DFT results

## Al2SeSCl2 in Pm
PET-OMAD-S+D3(BJ) (machine-learned potential) results
volume: 23 Å³ per atom

## triclinic C4N5S3 in P-1, at 2 GPa
r2SCAN+D3(BJ) results
volume: 12 Å³ per atom
experiment: C4N5S3 (P-1) at ambient pressure: volume 14.26 Å³/atom (293 K, diffraction)

## triclinic C20H20AsF6O4S12 in P-1, at 3 GPa
rVV10 results
volume: 10 Å³ per atom
experiment: C20H20AsF6O4S12 (P-1) at ambient pressure: volume 12.47 Å³/atom (293 K, diffraction)

## IrBiSe in P213, +1.6% uniaxial strain along [111]
r²SCAN results
volume: 21 Å³ per atom

## cubic Pb3MgO in Pm-3m
HSEsol+SOC results
volume: 24 Å³ per atom

## rhombohedral Zr2Ru3Ni in R-3m
BEEF-vdW results
volume: 16 Å³ per atom

## hexagonal MgY2SnO6 in P-6m2
GGA-PBEsol results
volume: 13 Å³ per atom

## hexagonal Pd6In2SnSb in P-6m2
r²SCAN results
volume: 19 Å³ per atom

## cubic MnRhCoAl in F-43m
DFT-LDA results
volume: 12 Å³ per atom

## Zr3Ru2Cu in Cmmm
r²SCAN results
volume: 17 Å³ per atom

## tetragonal dinickel boride in I4/mcm, +1% uniaxial strain along [001]
PET-OMAD-S (machine-learned potential) results
volume: 9 Å³ per atom
experiment: unstrained Ni2B (I4/mcm): volume 8.82 Å³/atom (diffraction)

## tetragonal Nb2VW in P4/mmm
GGA-PBEsol results
volume: 16 Å³ per atom

## wurtzite indium(III) antimonide, -1.2% uniaxial strain along [0001]
r²SCAN results
volume: 35 Å³ per atom
experiment: unstrained InSb (F-43m): volume 33.98 Å³/atom (diffraction)

## PdRu in P-3m1
HSE results
volume: 14 Å³ per atom

## orthorhombic Si4CSn3 in Pmm2, -1% biaxial strain in the (001) plane
PET-MAD-S 1.6 (machine-learned potential) results
volume: 22 Å³ per atom

## monoclinic Ge6Si5C5 in Cm, at 2 GPa
SevenNet-0 (machine-learned potential) results
volume: 14 Å³ per atom

## monoclinic copper(II) molybdate in C2/c
PET-OMat-S (machine-learned potential) results
volume: 12 Å³ per atom
experiment: CuMoO4 (P-1): volume 12.68 Å³/atom (diffraction)

## trigonal Ag2CuIn in P3m1, at 16 GPa
WC results
volume: 15 Å³ per atom

## orthorhombic Mn4Fe3Al in Immm
MACE-MPA-0 (machine-learned potential) results
volume: 11 Å³ per atom

## hexagonal niobium disulphide in P63/mmc, -2% uniaxial strain along [11-20]
HSE06+D3(BJ) results
volume: 17 Å³ per atom

## rhombohedral InGa6N4As3 in R3m
MACE-MPA-0 (machine-learned potential) results
volume: 17 Å³ per atom

## tetragonal Mg4Ta2Pd3Ir3 in P4/mmm
rev-vdW-DF2 results
volume: 16 Å³ per atom

## trigonal NaIrS2 in P-3m1
MACE-MPA-0+D3(BJ) (machine-learned potential) results
volume: 18 Å³ per atom

## Sc4CoPt2Pd in R-3m
MACE-MPA-0 (machine-learned potential) results
volume: 17 Å³ per atom